SevenNet-l3i5 (machine-learned potential) gives B2 strontium sulfide (at p = 1.5 GPa) a mean atomic volume of 24.0 Å^3/atom. Experiment gives SrS (Fm-3m) at ambient pressure a volume of 27.14 Å³/atom (diffraction).
DFT-PBEsol gives MgSc2S4 (space group Fd-3m) (+1.5% uniaxial strain along [001]) a mean atomic volume of 21.2 Å^3/atom. When unstrained MgSc2S4 (Fd-3m) is measured, the volume is 21.43 Å³/atom (diffraction).
DFT (r2SCAN) gives MnP-type ruthenium monophosphide (at p = 12 GPa) a mean atomic volume of 12.8 Å^3/atom.
DFT-PBEsol gives Ca2AgBiSe4 (space group P2/m) a mean atomic volume of 24.9 Å^3/atom.
DFT-PBEsol predicts that AgCu2PTe4 (space group Fmm2, #42) has a mean atomic volume of 26.3 Å^3/atom.
DFT (r2SCAN) gives Sn2CuTe2F2 (space group P-4m2, #115) a mean atomic volume of 21.7 Å^3/atom.
DFT (r2SCAN) predicts that Ni6Au2Sn4BiSb (space group P1, #1) has a mean atomic volume of 17.6 Å^3/atom.
DFT (r2SCAN) predicts that lead titanate (space group Amm2, #38) has a mean atomic volume of 12.6 Å^3/atom. Experiment gives PbTiO3 (P4mm) a volume of 12.63 Å³/atom (diffraction).
PET-OMat-S (machine-learned potential) predicts that CoMoIrRh (space group Pmmm, #47) has a mean atomic volume of 13.6 Å^3/atom.
MACE-MPA-0 (machine-learned potential) predicts that Mn3AuN (space group P-4m2) (-1.5% biaxial strain in the (110) plane) (remark: doubtful) has a mean atomic volume of 12.3 Å^3/atom.
DFT (r2SCAN) predicts that Zr2PtNi3In2 (space group P-4m2) has a mean atomic volume of 16.1 Å^3/atom.
hybrid DFT (HSE06) predicts that MgAgPt3Si (space group R3m, #160) has a mean atomic volume of 16.0 Å^3/atom.